Computed values

* yttrium nickel germanide (Y2Ni2Ge) (Immm), (100) facet, 4.1 Å slab: r2SCAN electronic DOS in a window of about ±0.2 eV centered on the Fermi energy 0.738 states/eV per atom
* Ga2HfZrP4F2 (Imm2): PBEsol average volume per atom 18.8 Å³/atom
* InGaAl2As2Sb2 (Pm): LDA bulk modulus K 58 GPa
* ordered Sn0.2Si0.8C (Cm): GFN1-xTB (tight binding) average volume per atom 11.6 Å³/atom
* MgSiTe3 (R3m), Ge_Si center, 1 in every 7 substituted: LDA (remark: doubtful: it includes the strain energy of another functional's geometry) ΔE_sub -0.12 eV
* sodium metaniobate (NaNbO3) (R3c), (11-20) facet, 11.0 Å slab: PBEsol theoretical electronic band gap 2.54 eV; vs measured: bulk NaNbO3 (Pbcm): band gap = 3.4 eV (approximate typical value)
* Sb2S3 (C2/m), sheet, 2 layers: HSE06@PBE theoretical electronic band gap 1.67 eV; vs measured: bulk Sb2S3 (antimonite, Pnma): band gap = 1.7 eV
* WSSe (P-3m1): PBE+D3(BJ) average volume per atom 18.6 Å³/atom
* Fe2PtPd intermetallic (Pmmm): SevenNet-0 (machine-learned potential) Hill shear modulus 60.85 GPa, polycrystalline Young's modulus (Hill) 158.2 GPa
* Y3Sc2InN6 (P3m1), Sr substituting for Y (site 3 of 3), 1 in 9: PBEsol ΔE_sub 3.47 eV
* WMoSeTe3 (P3m1): optB88-vdW theoretical largest spacing between adjacent energy levels near the Fermi level 0.611 eV, theoretical energy gap between occupied and unoccupied states 0.611 eV
* ordered Hf0.25Zr0.75Al3 (Amm2): MACE-MPA-0 (machine-learned potential) ΔEf -0.45 eV/atom
* SnSi2O6(001) surface (C2/c), 10.2 Å slab: PBEsol (remark: doubtful: it includes the strain energy of another functional's geometry) surface formation energy 1.72 J/m²
* gallium monoarsenide (GaAs): WC average volume per atom 23.0 Å³/atom; vs measured: volume = 22.59 Å³/atom (diffraction)
* SnPb3C2Ge2 (P3m1), (11-20) surface, 10.3 Å film: PET-OMAD-S (machine-learned potential) surface formation energy 0.57 J/m²
* Ba2SnTiO6 (Fm-3m), In substituting for Sn, 1 in 4: r2SCAN (remark: doubtful) net magnetic moment of the simulation cell (spin only) 0.329 μ_B, maximum atom-resolved spin moment 0.029 μ_B